{"formula": "intermetallic TmTl7", "sg": "Fm-3m", "xc": "PET-OMat, Reuss's bound at 300 K, on a structure that the potential relaxed and DFT didn't", "Reuss bulk modulus at 300 K by a learned potential [GPa]": 28}
{"formula": "Ba2AgSb", "sg": "Fm-3m", "xc": "HSE06", "computed least direct gap [eV]": 0.90}
{"formula": "calcium thorium nitride CaThN2", "sg": "I41/amd", "xc": "r2SCAN", "mean electron mass [electron masses]": 0.42}
{"formula": "RbSbF6", "sg": "R-3", "xc": "r²SCAN+rVV10", "energy of formation [eV per atom]": -2.8}
{"formula": "thallium barium tantalum oxide TlBa2TaO6", "sg": "Fm-3m", "xc": "r2SCAN", "density-of-states mass of the electrons [mₑ]": 0.74, "electron mass in the lightest direction [mₑ]": 0.36, "electron mass in the heaviest direction [mₑ]": 0.36, "electrons' distance to the next band at their edge [eV]": 1.89, "density-of-states mass of the holes [mₑ]": 8.88, "hole mass in the lightest direction [mₑ]": 0.77}
{"formula": "2H-AgNiO2", "sg": "P63/mmc", "xc": "r2SCAN", "share of sunlight that a flat surface absorbs [%]": 65, "transmittance of daylight through a film 200 nm thick [%]": 1}
{"formula": "LaYO2Te", "sg": "Cmcm", "xc": "r²SCAN, averaged at 300 K", "mean hole mass [mₑ]": 0.54}
{"formula": "RbLiCl2", "sg": "P3121", "xc": "r2SCAN", "hydrostatic piezoelectric coefficient [pC/N]": 0.0, "largest piezoelectric shear coefficient [pC/N]": 48.8, "largest coupling of a shear thickness vibration [%]": 21.1}
{"formula": "rubidium mercury scandium selenide RbHgScSe3", "sg": "Cmcm", "xc": "HSE06", "computed band gap [eV]": 2.2}
{"formula": "wolframite-type MgMoO4", "sg": "P2/c", "xc": "r2SCAN", "electronic permittivity": 4.49, "lowest optical vibration at Γ [cm⁻¹]": 110, "highest vibration at Γ, with the longitudinal shift [cm⁻¹]": 923}
{"formula": "BaSbO3", "sg": "P-1", "xc": "HSE06", "computed band gap [eV]": 2.2, "expt.": "BaSbO3 (breathing-distorted cubic perovskite, Fm-3m): smallest direct gap = 2.54 eV (powder, 300 K, diffuse reflectance spectroscopy)"}
{"formula": "cubic RbBH4", "sg": "F-43m", "xc": "r²SCAN+rVV10", "energy of formation [eV per atom]": -0.5, "expt.": "RbBH4 (Fm-3m): formation enthalpy = -246 kJ/mol (298 K)"}
{"formula": "thallium actinium telluride TlAcTe2", "sg": "P63/mmc", "xc": "r²SCAN+rVV10", "remark": "without LO-TO splitting", "top optical phonon [cm⁻¹]": 139}
{"formula": "lithium calcium palladium germanide LiCaPdGe", "sg": "Pnma", "xc": "r2SCAN", "spin polarisation of the current, negative for the minority spin [%]": 0.0, "lowest plasma frequency of any direction [eV]": 1.41, "highest plasma frequency of any direction [eV]": 4.96, "resistivity times mean free path [10⁻¹⁶ Ω m²]": 24.2, "resistivity times mean free path, along the best axis [10⁻¹⁶ Ω m²]": 12.2, "resistivity times mean free path, along the worst axis [10⁻¹⁶ Ω m²]": 87.8}
{"formula": "sodium technetium oxide NaTcO4", "sg": "I-42m", "xc": "r2SCAN", "remark": "without LO-TO splitting", "top optical phonon [cm⁻¹]": 945}
{"formula": "CsLa2GeCl2", "sg": "P-3m1", "xc": "r²SCAN+rVV10", "spin polarisation of the current, negative for the minority spin [%]": 0.0, "root-mean-square Fermi velocity [10⁵ m/s]": 5.75, "lowest plasma frequency of any direction [eV]": 0.91, "resistivity times mean free path [10⁻¹⁶ Ω m²]": 38.3, "resistivity times mean free path, along the best axis [10⁻¹⁶ Ω m²]": 26.5, "resistivity times mean free path, along the worst axis [10⁻¹⁶ Ω m²]": 330.4}